Computed values

With r2SCAN meta-GGA, we obtain for the (010) facet of TiMoPt2Ni2 (No. 8) (4.1 Å film) (remark: doubtful: it includes the strain energy of another functional's geometry) a surface energy of 2.47 J/m2. Calculations on a neutral indium vacancy (site 3 of 4) in In2GaN3 (No. 156) (36-atom cell) with DFT (PBE) yield a largest spin moment on one atom of 0.495 μB. With DFT (PBEsol), we obtain for the (10-10) facet of cobalt monotelluride (No. 194) (6.7 Å film) a surface energy of 0.68 J/m2. With DFT (PBEsol), we obtain for t-hafnium dioxide a volume of 10.8 Å³/atom. Experimentally, HfO2 (P21/c) has a volume of 11.53 Å³/atom (diffraction). With DFT (PBE), we obtain for the (110) facet of MgAgAs-type YAuPb (4.8 Å film) an ionization energy of 3.57 eV. Calculations on a germanium-for-phosphorus substitution in rock-salt erbium monophosphide (12.5% Ge) with DFT (PBE) (remark: doubtful: the cells may be in different spin or electronic states, so their differences needn't come from the stated change) yield a lattice constant a of 5.672 Å, a mean distance from the doped site to its 6 nearest neighbours of 2.897 Å and a change in volume per atom of 1.447 %. With DFT (PBEsol), we obtain for the (111) surface of Au3Li (Pm-3m) (6.9 Å film) a mean distance to the nearest neighbour of 2.792 Å, a distance between the film's outermost nuclei of 4.977 Å and a shortest distance between two atoms of 2.768 Å. With DFT (PBE), we obtain for the (100) surface of Co3NiCu2 (C2/m) (4.1 Å film) a density of states within about 0.2 eV of the Fermi level of 1.312 states/eV per atom, a spin polarisation near the Fermi level of -77.89 % and a largest spin moment on one atom of 1.876 μB. With DFT (PBE), we obtain for ZrMnAuIn (P4mm) a lattice constant a of 3.460 Å, a lattice constant c of 6.411 Å, a density of 9.910 g/cm³, a mean distance to the nearest neighbour of 2.886 Å and a shortest distance between two atoms of 2.850 Å. With DFT-LDA, we obtain for ordered Ta0.25Nb0.75NBr (No. 156) a formation energy of -0.99 eV/atom. Calculations on a sheet of InTe (R3m) (2 layers) with HSE06@PBE yield an electron affinity of 3.77 eV. Calculations on the (100) surface of Ni2Cu5 (C2/m) (12.4 Å film) with r2SCAN meta-GGA yield a mean distance to the nearest neighbour of 2.459 Å, a distance between the film's outermost nuclei of 11.64 Å and a shortest distance between two atoms of 2.392 Å. Calculations on the (010) surface of BaSeS (Cc) (7.4 Å film) with PBE+D3 (remark: doubtful: it includes the strain energy of another functional's geometry) yield a surface energy of 0.69 J/m2. Calculations on a neutral boron vacancy in boron nitride (No. 36) (under -3% of biaxial strain in the (10-10) plane, 32-atom cell) with DFT (PBE) yield a computed widest gap near the Fermi level of 4.388 eV and a computed gap between filled and empty levels of 0.078 eV. Experimentally, undoped BN (phase not stated) has a band gap of 5.9 eV (298 K). With DFT (PBEsol), we obtain for PrScAgZn (No. 99) a volume of 20.8 Å³/atom. With DFT-LDA, we obtain for the (110) facet of rock-salt lead sulphide (18.8 Å film) a work function of 4.45 eV. Experimentally, PbS (Fm-3m) has a work function of 4.8 eV. Calculations on an iron-for-cobalt substitution (next to 9 Co and 3 Ni) in Co3Ni2Cu (No. 164) (16.7% Fe) with WC yield a density of states within about 0.4 eV of the Fermi level of 1.028 states/eV per atom, a spin polarisation near the Fermi level of -56.62 %, a net spin moment of the cell of 12.91 μB and a largest spin moment on one atom of 2.530 μB. With PBE0, we obtain for an atomically thin sheet of NbMoReS6 (No. 8) (3 layers) a computed smallest direct gap of 2.346 eV. With r2SCAN meta-GGA, we obtain for BaMg4Y (No. 187) (remark: doubtful: it includes the strain energy of another functional's geometry) a formation energy of -0.03 eV/atom. Calculations on an atomically thin sheet of MoSeTe (No. 11) (2 layers) with PBE+D3(BJ) yield a work function of 4.66 eV. Calculations on a bromine-for-selenium substitution in Sn3S4Se2 (No. 164) (1 in 8) with PBE+D3(BJ) yield a computed widest gap near the Fermi level of 0.722 eV and a computed gap between filled and empty levels of 0.000 eV. With rev-vdW-DF2, we obtain for Al4NAs3 (No. 121) a computed band gap of 0.71 eV. Calculations on a neutral hafnium vacancy in dihafnium sulfide (No. 194) (24-atom cell, S-rich) with PET-OMAD-S (machine-learned potential) yield a formation energy of 1.06 eV. Calculations on zinc orthosilicate (No. 55) with DFT (PBEsol) yield a mean electron effective mass of 0.28 m_e. With DFT (PBEsol), we obtain for BaCaW2O8 (I-4) a transverse speed of sound in a polycrystal of 2.042 km/s and an elastic Debye temperature of 278.5 K. Calculations on a neutral nitrogen interstitial defect in ZnAl3C3 (No. 160) (28-atom cell, from the pure elements) with PET-OMAD-S (machine-learned potential) yield a formation energy of -0.47 eV. Calculations on Sn substituting for P (next to 3 Al and 1 Ga) in GaAlP2 (R3m) (under +4.5% of biaxial strain in the (0001) plane ({111} on the underlying cubic axes), 1 in 14) with PW91 yield a net spin moment of the cell of 0.926 μB and a largest spin moment on one atom of 0.252 μB. With DFT-LDA, we obtain for a neutral oxygen vacancy (next to 3 W) in NbWO4 (No. 187) (24-atom cell, from the pure elements) (remark: doubtful: it includes the strain energy of another functional's geometry) a formation energy of 5.42 eV. With DFT-LDA, we obtain for α-elemental tin (No. 227) (remark: doubtful) a density of states within about 0.2 eV of the Fermi level of 0.107 states/eV per atom. With DFT (PBE), we obtain for a (100) film of InBi (about 10 Å thick) a density of states within about 0.2 eV of the Fermi level of 0.400 states/eV per atom. Calculations on ordered Al0.75Ga0.25Te0.75Se0.25 (No. 71) with WC yield a formation energy of -0.34 eV/atom. Calculations on a cadmium-for-thallium substitution in a sheet of TlGeF3 (1 in 4) with DFT (PBEsol) yield a net spin moment of the cell of 1 μB and a largest spin moment on one atom of 0.267 μB.